DFT results

Task: estimate the DFT-r2SCAN result for Sr at the K position (Sr_K) in F6IrK2 (No. 164) (1 in 6).
Answer: net spin magnetic moment per cell 2 Bohr magnetons and largest single-site spin moment (m_max) 0.398 Bohr magnetons

Task: estimate the BLYP result for D022 Pd3V (No. 139) (remark: not the ground state; doubtful).
Answer: atomic volume 16 Å3/atom
As measured, it has a volume of 14.34 Å³/atom (diffraction).

Task: estimate the r2SCAN+rVV10 result for a neutral Ni vacancy (V_Ni) (4-fold site) in Ca2CuGa4Ni3 (No. 115) (30-atom cell, from the pure elements).
Answer: E_form 0.6 eV

Task: estimate the DFT-r2SCAN result for BrIPb(1 1 0) surface (No. 62) (10.0 Å film).
Answer: EA 3.3 eV

Q: What does HSE06+D3(BJ) give for Bi2OS2 (Cmme)?
A: The theoretical largest Eg near the Fermi energy is 1.267 eV and the theoretical E_gap (HOMO-LUMO) is 1.267 eV.
In experiments on Bi2OS2 (P4/nmm), the optical gap is 0.99 eV (from a Tauc plot that assumes a direct transition, at an unstated temperature, by diffuse reflectance, on a powder).

Task: estimate the mBEEF result for CrO4Ru (No. 65) (remark: doubtful: it includes the strain energy of another functional's geometry).
Answer: ΔEf -1.7 eV atom⁻¹

Task: estimate the DFT-PBEsol result for the (100) surface of NaCdPS4 (I-4) (9.6 Å film).
Answer: specific surface energy 0.2 J m⁻²

Task: estimate the r2SCAN+D3(BJ) result for a neutral P vacancy (V_P) in Cs2P2Pt (No. 63) (30-atom cell, from the pure elements) (remark: doubtful: it includes the strain energy of another functional's geometry).
Answer: E_form 2.0 eV